Simulation summary

formula & space group & case & method & remark & result & measured \\
\hline
SnHg3S4 & Pmm2 & - & r2SCAN & - & electron effective mass m* 0.38 m₀ & - \\
Cs2InCl5 & P4/mmm & -0.5% uniaxial strain along [100] & HSE06 & doubtful & m$_{h}$* (harmonic average over directions) 1.871 m₀ & - \\
Zr$_{3}$TiC$_{2}$Ge$_{2}$ & P3m1, #156 & - & HISS+SOC & - & cell volume per atom 15.4 Å3/atom & - \\
Cu$_{2}$SO$_{3}$ & P2$_{1}$/c, #14 & - & HSE06 & - & calculated minimum direct energy gap 3.412 eV; optical transition energy (median) 8.432 eV & - \\
Al3B4Sb5As2 & Imm2 & - & PBEsol & - & D(E) averaged from about 0.4 eV below to about 0.4 eV above E$_{F}$ 0.101 states/eV per atom & - \\
HfVPb3S10 & P3m1 & on the lattice of HfVSn3S10 & LDA & - & net magnetization 0.07 Bohr magnetons per atom & - \\
SnGe2STe2 & Imm2 & - & PET-MAD-S 1.6 (machine-learned potential) & - & cell volume per atom 27.3 Å3/atom & - \\
Ga$_{3}$AlN$_{2}$As$_{2}$ & P3m1, #156 & - & MACE-MPA-0 (machine-learned potential) & - & E$_{form}$ -0.30 eV/atom & - \\
zinc lead titanium nitride (ZnPbTi$_{4}$N$_{2}$) & P$\bar{6}$m2, #187 & - & rev-vdW-DF2 & doubtful: it includes the strain energy of another functional's geometry & E$_{form}$ -1.06 eV/atom & - \\
C2N2S & Cmce & on the lattice of C2N2Se & rVV10 & - & calculated E$_{gap}$ 3.68 eV & - \\
Ta$_{8}$Hg intermetallic & I4/mmm, #139 & +2.4% uniaxial strain along [110] & PBEsol & - & D(E) averaged from about 0.2 eV below to about 0.2 eV above E$_{F}$ 0.856 states/eV per atom; ΔE vs. the undeformed cell 6.373 meV per atom; uniaxial stress (tension positive) 4.828 GPa & - \\
corundum-type Ti$_{2}$O$_{3}$ & - & +1.5% uniaxial strain along [1-100] & r2SCAN & - & cell volume per atom 10.4 Å3/atom & unstrained Ti2O3 (R-3c): volume = 10.53 Å³/atom (diffraction) \\
C$_{48}$H$_{26}$N$_{20}$ & P$\bar{1}$, #2 & at 3 GPa & rVV10 & - & maximum first-shell bond length around nitrogen 1.381 Å; relative volume change -11.94 % & - \\
Pb$_{5}$Mg$_{2}$Se$_{2}$Te$_{5}$ & R3m, #160 & - & MACE-MPA-0 (machine-learned potential) & - & elastic stiffness coefficient c$_{44}$ 29.40 GPa; isotropic Poisson ratio (VRH) 0.288; longitudinal wave velocity of the polycrystalline aggregate 3.128 km s⁻¹; transverse wave speed c$_{T}$ in a polycrystalline solid 1.708 km s⁻¹; θ$_{D}$^el 179.9 K & - \\
lead magnesium selenide (PbMgSe$_{2}$) & Pmmn, #59 & +1.5% shear strain between [010] and [100] & r²SCAN+rVV10 & - & ΔE vs. the undeformed cell 0.851 meV per atom; shear stress τ 0.627 GPa & - \\
V$_{2}$Re$_{2}$Mo$_{3}$ intermetallic & C2/m, #12 & - & SCAN+rVV10 & - & cell volume per atom 14.5 Å3/atom & - \\